Simulation summary

Q: What does PBE give for a (11-20)-oriented surface of trigonal Nb2CN (space group P3m1) (9.9 Å slab)?
A: The mean nearest-neighbour (NN) spacing is 2.023 Å, the height difference between the highest and lowest nuclei in the film is 8.304 Å and the shortest nearest-neighbor distance is 1.980 Å.

Measurements on ZnO (phase not stated) find an electron affinity of 4.1 eV (from conduction band level relative to vacuum).
Task: estimate the HSE06@PBE result for a (100)-oriented surface of tetragonal zinc(II) oxide (ZnO) (space group P4_2/mnm) (8.3 Å slab).
Answer: EA 4.16 eV

Task: estimate the LDA result for a (101)-oriented surface of tetragonal Mo5Ti (space group P4/mmm) (6.0 Å slab).
Answer: E_vac − EF 4.21 eV

Task: estimate the PET-OMat-S (machine-learned potential) result for monoclinic Lu2RbCsSe4 (space group C2/m).
Answer: mean atomic volume 30.9 Å3/atom

Q: What does PBE give for ScCuTe2 (space group P3m1)?
A: The frequency of the lowest Γ-point optical mode (negative values denote imaginary frequencies) is 66.71 cm-1.

Q: What does PBEsol give for a (0001)-oriented surface of hexagonal PtMn3 (space group P6_3/mmc) (7.9 Å slab) (remark: doubtful)?
A: The E_vac − EF is 5.35 eV.

Q: What does LDA give for a neutral As vacancy (site 1 of 4) in Ga5PAs4 (space group Cm) (30-atom cell) (remark: doubtful)?
A: The total spin moment per cell is 0.001 μB and the largest on-site spin moment is 0.000 μB.

Task: estimate the rev-vdW-DF2 result for a freestanding sheet of rhombohedral antimony triiodide (space group R-3) (number of layers: 1).
Answer: cleavage energy 0.19 J/m²

Task: estimate the PET-MAD-S 1.6+D3(BJ) (machine-learned potential) result for rhombohedral Zn4MgS4Se (space group R3m).
Answer: frequency of the lowest Γ-point optical mode (negative values denote imaginary frequencies) 41.02 cm-1

In the lab, ZnSe (phase not stated) shows an ionisation energy of 6.82 eV (photothreshold).
Q: What does HSE06@PBE give for a (10-10)-oriented surface of hexagonal zinc(II) selenide (10.3 Å slab)?
A: The VBM depth below vacuum is 6.32 eV.

Task: estimate the PBE+D3(BJ) result for monoclinic ReMoS4 (space group Cm).
Answer: ΔHf -0.71 eV per atom

Task: estimate the LDA result for a neutral Y vacancy in YAl2 (space group Fd-3m) (24-atom cell).
Answer: DOS near EF (about ±0.4 eV) 0.473 states/eV per atom

Q: What does PBEsol give for a (11-20)-oriented surface of trigonal Zn2SrSb2 (space group P-3m1) (9.1 Å slab)?
A: The EA is 3.12 eV.

Task: estimate the PBEsol result for a (010)-oriented surface of orthorhombic Mo2W2Nb (space group Fmmm) (9.0 Å slab).
Answer: E_vac − EF 4.64 eV

Task: estimate the r2SCAN+D3(BJ) result for a sheet of O1-CoO2 (space group P-3m1) (1 layer).
Answer: E_vac − EF 8.09 eV

When SiO2 (P42/mnm) is measured, the optical gap is 8.75 eV (single crystal, 290 K, optical absorption threshold).
Q: What does r²SCAN give for moganite (silicon dioxide)?
A: The calculated lowest direct bandgap is 6.762 eV.

Task: estimate the SevenNet-0 (machine-learned potential) result for monoclinic Bi2Ag2K3Cs (space group Pm).
Answer: compression modulus 13 GPa

Q: What does PBE give for a (11-20)-oriented surface of rhombohedral ordered Ga0.5Al1.5O3 (space group R-3) (9.7 Å slab)?
A: The EA is 4.18 eV.

Task: estimate the rSCAN result for a freestanding sheet of monoclinic aluminum trichloride (AlCl3) (space group C2/m) (2L).
Answer: VBM depth below vacuum 8.24 eV

Q: What does non-SCC DFTB+LJ (tight binding) give for a freestanding sheet of 3R-molybdenum(IV) sulfide (4L)?
A: The calculated Eg is 1.86 eV.

Q: What does HSE06@PBE give for a (001)-oriented surface of scheelite zirconium germanate (5.3 Å slab)?
A: The EA is 3.10 eV.

Q: What does LDA give for a Nb-for-Hf substitution (site 2 of 2) in orthorhombic ordered Hf0.75Zr0.25O2 (space group Pmm2) (sublattice concentration 1/6) (remark: doubtful)?
A: The total spin moment per cell is 1 μB.

Task: estimate the PBE result for the (001) surface of WGeSi (space group Cmcm) (11.5 Å film).
Answer: DOS near EF (about ±0.2 eV) 0.630 states/eV per atom

Task: estimate the PBE result for a neutral missing Sr atom (12-fold site) in tetragonal BiGaSr3Ba3O2 (space group P-4m2) (supercell of 30 atoms).
Answer: DOS near EF (about ±0.4 eV) 0.363 states/eV per atom

Task: estimate the PBEsol result for a (11-20)-oriented surface of rhombohedral AlBNAs (space group R3m) (8.1 Å slab).
Answer: EA 4.27 eV

Task: estimate the PBEsol result for hexagonal GaTi2As3 (space group P-6m2).
Answer: lattice parameter along the a axis 3.566 Å and c 9.754 Å

Q: What does MACE-MPA-0+D3(BJ) (machine-learned potential) give for a (110)-oriented surface of tetragonal SrLi4N2 (space group I4_1/amd) (5.3 Å slab)?
A: The specific surface energy is 1.40 J/m².

Task: estimate the PBE result for a neutral W interstitial in W (space group Im-3m) (32-atom cell, from the pure elements) (remark: doubtful: it includes the strain energy of another functional's geometry).
Answer: formation enthalpy 13.68 eV

Task: estimate the PW91 result for a (110)-oriented surface of orthorhombic CuNi2Ir (space group Pmmm) (6.3 Å slab).
Answer: E_vac − EF 4.98 eV

Q: What does SevenNet-l3i5 (machine-learned potential) give for Hf substituting for Ti in rock-salt TiC (space group Fm-3m) (1 in 16)?
A: The substitutional energy is 0.20 eV.

Q: What does r2SCAN+rVV10 give for a freestanding sheet of monoclinic Bi2Y2Se3Te3 (space group Cm) (number of layers: 1) (remark: doubtful)?
A: The EA is 3.65 eV.

Task: estimate the PBEsol result for tetragonal LaGe2TaO8 (space group I-4m2).
Answer: electron effective mass m* 0.42 m0